| Crystal | Symmetry | System | Functional | Volume [Å³ per atom] | expt. |
|---|---|---|---|---|---|
| Ta2NbC3 | Immm | - | r²SCAN | 11 | - |
| Sn3SiGe4 | P-43m | +1.6% (001) biaxial strain | PET-MAD-S 1.6 (machine-learned potential) | 27 | - |
| SrTiPt2Ga2 | Imm2 | - | GGA-PBE | 20 | - |
| RbAu3O2 | P-3m1 | - | GGA-PBEsol | 24 | - |
| HfSi3O8 | C2 | - | GGA-PBEsol | 18 | - |
| Zn5S4Se | R3m | - | GGA-PBE | 21 | - |
| CdCl2-type NiCl2 | R-3m | - | vdW-DF-C09 | 18 | volume = 20.31 Å³/atom (diffraction) |
| HfTi3Si4 | Pm | uniaxial strain ∥ [010]: +2% | GGA-PBE | 16 | - |
| Li2BiNbO6 | R3 | -1% (0001) biaxial strain | MACE-MPA-0 (machine-learned potential) | 12 | - |
| HfPtS2Se2 | P3m1 | - | PBE+D3(BJ) | 22 | - |
| TaNbMoP3 | R3 | -0.8% (10-10) biaxial strain | SevenNet-0 (machine-learned potential) | 15 | - |
| HfZrN2 | Pmmn | -2% biaxial strain in the (001) plane | GGA-PBE | 12 | - |
| Ca2ScTaO6 | P4/mmm | - | SevenNet-0 (machine-learned potential) | 13 | - |
| ThO2 | Fm-3m | +2% (001) biaxial strain | r²SCAN+D3(BJ)-ATM | 15 | unstrained ThO2 (Fm-3m): volume = 14.57 Å³/atom (diffraction) |
| AlBN2 | Amm2 | - | rev-vdW-DF2 | 11 | - |
| Pt2SSe3 | P2_1/m | uniaxial strain ∥ [001]: -1% | PBE+D3(BJ) | 19 | - |
| ZrGe2SiO8 | P1 | - | SevenNet-0 (machine-learned potential) | 18 | - |
| HfZrSn2O8 | Cmm2 | - | MACE-MPA-0+D3(BJ) (machine-learned potential) | 13 | - |
| Fe | Fm-3m | +4.5% biaxial strain in the (110) plane | MACE-MPA-0 (machine-learned potential) | 12 | unstrained Fe (Fm-3m): volume = 11.58 Å³/atom (diffraction) |
| CdMgS2 | P3m1 | - | SevenNet-l3i5 (machine-learned potential) | 25 | - |
| TiSn3S4Se4 | C2/m | +1% (010) biaxial strain | SevenNet-l3i5 (machine-learned potential) | 26 | - |
| LaNiGa2 | Cmmm | P = 6 GPa | PET-OMAD-S (machine-learned potential) | 18 | - |
| BAlSb2 | P-4m2 | uniaxial strain ∥ [110]: -1.2% | GGA-PBE | 24 | - |
| IrMoO5 | Amm2 | +3.6% biaxial strain in the (001) plane | GGA-PBEsol | 14 | - |
| YCo2Ge2 | I4/mmm | - | DFT-LDA | 15 | - |
| NaLiCl2 | P4/mmm | - | WC | 20 | - |
| MgZnO2 | R3m | +2.4% (0001) biaxial strain | revPBE+D3 | 13 | - |
| Mo3AlC2 | P63/mmc | -1.2% biaxial strain in the (0001) plane | GGA-PBEsol | 12 | - |
| Ni2CuSn | F-43m | - | SCAN | 13 | Ni2CuSn (Fm-3m): volume = 13.05 Å³/atom (diffraction) |
| Ge7Si5 | Cm | - | r²SCAN | 22 | - |
| Zr3NbO8 | Pmmm | - | SevenNet-l3i5 (machine-learned potential) | 11 | - |
| NiSn3P4 | I-42m | - | DFT-LDA | 22 | - |